First-principles data

crystal; space group; theory; remark; result; expt.
KErTe₂; R-3m, #166; PBE; 4f moments left out; total magnetic moment per atom 0.00 μB/atom; -
CuGaCr₄S₈; F-43m, #216; r2SCAN; -; V/N 17.6 Å3/atom; -
CsBiS₂; P6₃/mmc, #194; r2SCAN+rVV10; -; calculated band-gap energy 1.48 eV; CsBiS2 (γ): band gap 1.1 eV
CoMnO₂; P2₁/c, #14; r2SCAN+U; -; E_form -1.56 eV atom⁻¹; -
K3PdH5; P4/mbm; PBE; -; V/N 18.0 Å3/atom; volume 17.83 Å³/atom (diffraction)
filled skutterudite LaFe₄As₁₂; Im-3, #204; PBEsol+DMFT at 600 K with a fixed double counting; -; magnetic-ion character at the poorer band edge in DMFT, set to 0 if gapless or if a wide band determines the gap 0.0 %; -
ZnGa₂O₄ spinel; -; HSE06; -; calculated band-gap energy 4.39 eV; -
Ag₂Cu₂O₃; I4₁/amd, #141; r2SCAN; -; V/N 13.2 Å3/atom; volume 13.22 Å³/atom (diffraction)